HgCaF4 (P4/mmm), 1/1 superlattice
functional: PET-MAD-S 1.6 (machine-learned potential)
mean atomic volume: 14 Å^3/atom

alpha-arsenic telluride (C2/m)
functional: LDA
mean atomic volume: 27 Å^3/atom
measured: volume = 28.45 Å³/atom (diffraction)

Sn2GeS5Se (P3m1)
functional: rVV10
mean atomic volume: 23 Å^3/atom

V4AlMo3 (Fmmm)
functional: PBEsol
mean atomic volume: 14 Å^3/atom

CuAgSb (F-43m)
functional: MACE-MPA-0 (machine-learned potential)
mean atomic volume: 20 Å^3/atom

NbVFe (Imma), +2.4% biaxial strain in the (010) plane
functional: r2SCAN
remark: doubtful
mean atomic volume: 14 Å^3/atom

magnesium tetraphosphide (P2_1/c)
functional: PET-MAD-S 1.6 (machine-learned potential)
mean atomic volume: 20 Å^3/atom
measured: volume = 19.46 Å³/atom (diffraction)

AlSb (P63/mmc)
functional: TM
mean atomic volume: 23 Å^3/atom
measured: AlSb (F-43m): volume = 28.86 Å³/atom (diffraction)